Crystal  Space group  System  Theory  Remark  Result  lab value
potassium manganese indium fluoride KMnInF6  Imma  -  PBE+U  -  net spin moment 0.00 μB per atom  -
chalcopyrite InAgSe2  I-42d  -  r2SCAN meta-GGA  -  a-axis lattice constant 6.148 Å; cell length c 11.88 Å; D_calc 5.630 g/cm3; mean nearest-neighbour distance 2.621 Å; shortest Ag nearest-neighbor distance 2.656 Å  a = 6.102, c = 11.69 Å (chalcopyrite, 298 K), density 5.81 g/cm³ (chalcopyrite, X-ray)
HgGeBi2  P3m1  on the lattice of HgSiBi2  LDA (VWN)  -  theoretical band gap 0.00 eV  -
Fe2CoMnNi4  Pmmm  -  DFT (PBEsol)  -  cell volume per atom 10.9 Å³/atom  -
tungsten molybdenum oxide W2MoO9  Cmmm  biaxial ε∥ = +1%, (001) plane  HSE06@PBE  -  theoretical smallest direct gap 2.527 eV  -
cubic Laves phase Co2Ta  -  +3.6% axial strain in the [001] direction  CHGNet 0.3.0 (machine-learned potential)  -  E_strained − E_unstrained 5.276 meV atom⁻¹; uniaxial stress (tension positive) 3.790 GPa  -
indium gallium aluminum antimonide InGa2AlSb4  Pmm2  -  mBJ  -  theoretical smallest direct gap 0.842 eV  -
willemite-II Si3N4  -  at a pressure of 15 GPa  DFT (PBE)  -  cell volume per atom 9.2 Å³/atom  Si3N4 (P63/m) at ambient pressure: volume 10.42 Å³/atom (diffraction)
Cd2STe  P3m1  -  DFT (PBEsol)  -  polycrystalline shear modulus in the Voigt-Reuss-Hill approximation 14.10 GPa; VRH-averaged elastic modulus E 38.57 GPa; second-order elastic constant C11 67.81 GPa; second-order elastic constant C12 40.35 GPa; second-order elastic constant C13 34.87 GPa; second-order elastic constant C33 80.59 GPa  -
LiZnN  P21/c  -  DFT (PBEsol)  -  formation energy -0.29 eV atom⁻¹  LiZnN (F-43m): formation enthalpy -137 kJ/mol (powder, high-temperature oxide melt drop solution calorimetry)
magnesium titanium oxide MgTiO3  P4mm  at a pressure of 15 GPa  SCAN  doubtful  CBM effective mass 0.80 m₀  -
ordered Ge0.25Si0.75O2  P321  P321 atomic arrangement with 12% mixed pairs  WC  doubtful: it includes the strain energy of another functional's geometry  energy relative to the P3 ordering -4.461 meV atom⁻¹  -